Calculated properties

r²SCAN predicts that ScCu2Ga in P4/mmm has a volume of 15 Å³/atom. Experimentally, ScCu2Ga (Fm-3m) has a volume of 14.59 Å³/atom (diffraction). GGA-PBEsol predicts that orthorhombic ScOF in Pnma has a volume of 11 Å³/atom. When ScOF (P21/c) is measured, the volume is 11.46 Å³/atom (diffraction). BEEF-vdW predicts that tetragonal CsAgTe in P4/nmm has a volume of 38 Å³/atom. PET-MAD-S 1.6 (machine-learned potential) gives monoclinic K3BrCl2F6 in C2/m a volume of 22 Å³/atom. r²SCAN gives tetragonal ordered Mg0.2Zn0.8S0.2Te0.8 in I-4 a volume of 27 Å³/atom. PET-OMat-S (machine-learned potential) gives orthorhombic Ge5Si2C in Cmm2 a volume of 19 Å³/atom. PET-OMat-S (machine-learned potential) predicts that orthorhombic Co4In3Ge in Pmmm has a volume of 15 Å³/atom. DFT-LDA gives hexagonal SnCo3Ge2 in P6/mmm a volume of 14 Å³/atom. r²SCAN gives Ba3CaSe4 in P4/mmm (-4.5% uniaxial strain along [110]) a volume of 33 Å³/atom. GGA-PBEsol gives orthorhombic HfW3B4 in Pmm2 a volume of 11 Å³/atom. r²SCAN predicts that SrMgZn2F8 in Cmmm (+1.6% biaxial strain in the (001) plane) has a volume of 13 Å³/atom. PET-OMat-S (machine-learned potential) predicts that tetragonal BaSrCa2Li in P4/mmm has a volume of 47 Å³/atom. HSE predicts that tetragonal Cu2HgSiSe4 in I-42m has a volume of 23 Å³/atom. HSEsol predicts that tetragonal SrRhGeSi2 in I4mm has a volume of 18 Å³/atom. WC predicts that tetragonal Na2LiAlI4 in I4/mmm has a volume of 32 Å³/atom. GGA-PBEsol predicts that TaRuAs in F-43m (+1.5% biaxial strain in the (111) plane) has a volume of 17 Å³/atom. AM05 gives tetragonal VCuPd2 in I-4m2 a volume of 13 Å³/atom. r²SCAN predicts that Ag2LiInBr2Cl4 in P1 has a volume of 25 Å³/atom. r²SCAN+SOC predicts that hexagonal Cu3Sb in P63/mmc has a volume of 15 Å³/atom. r²SCAN gives trigonal Ti3WAl2 in P-3m1 a volume of 16 Å³/atom. rVV10 gives rhombohedral Lu2PbI2 in R-3m a volume of 35 Å³/atom. GGA-PBEsol predicts that orthorhombic Mo3Al in Cmcm has a volume of 15 Å³/atom. r²SCAN0 gives M'-type GdTaO4 ((001) in-plane biaxial strain of -2%) a volume of 12 Å³/atom. Measurements on unstrained GdTaO4 (P2/c) find a volume of 12.61 Å³/atom (diffraction). r²SCAN predicts that layered LiCoO2 (+2.4% axial strain in the [1-100] direction) has a volume of 8 Å³/atom. Experiment gives unstrained LiCoO2 (R-3m) a volume of 8.04 Å³/atom (298 K, diffraction). SevenNet-0 (machine-learned potential) gives orthorhombic K3VS2Se2 in Cmm2 a volume of 60 Å³/atom. GGA-PBEsol gives rhombohedral Al2NP in R3m (at 10 gigapascals) a volume of 14 Å³/atom. DFT-LDA gives cubic FeGaPb in F-43m (remark: not the ground state) a volume of 18 Å³/atom. vdW-DF3-opt1 gives tetragonal BaZn3Al4 in P4/mmm a volume of 20 Å³/atom. SCAN+rVV10 predicts that wurtzite-derived Mg2PN3 (+1% axial strain in the [001] direction) has a volume of 11 Å³/atom. In experiments on unstrained Mg2PN3 (Cmc21), the volume is 10.87 Å³/atom (diffraction). rev-vdW-DF2 predicts that Pb2SeS in P4mm has a volume of 29 Å³/atom. PET-MAD-S 1.6 (machine-learned potential) predicts that chalcopyrite MgSiP2 has a volume of 21 Å³/atom. In experiments on it, the volume is 20.65 Å³/atom (diffraction). HSE gives kesterite Cu2ZnSnSe4 in I-4 (+1% biaxial strain in the (100) plane) a volume of 24 Å³/atom. Experimentally, unstrained Cu2ZnSnSe4 (I-42m) has a volume of 22.93 Å³/atom (diffraction).